Computed values

According to RPA@r2SCAN, AlCo in #123 has a formation energy per atom of -0.5 eV atom⁻¹. Experimentally, AlCo (Pm-3m) has a formation enthalpy of -0.561 eV per atom (give or take 0.03, by calorimetry, though another measurement gave -0.694 eV).
According to r2SCAN, TaNiGe in Pnma has a formation energy per atom of -0.5 eV atom⁻¹.
At the r2SCAN level, Sn6STe5 in #12 (remark: doubtful: it includes the strain energy of another functional's geometry) shows a formation energy per atom of -0.3 eV atom⁻¹.
According to PET-OMAD-S (machine-learned potential), Pb5S4Se in #139 has a formation energy per atom of -0.5 eV atom⁻¹.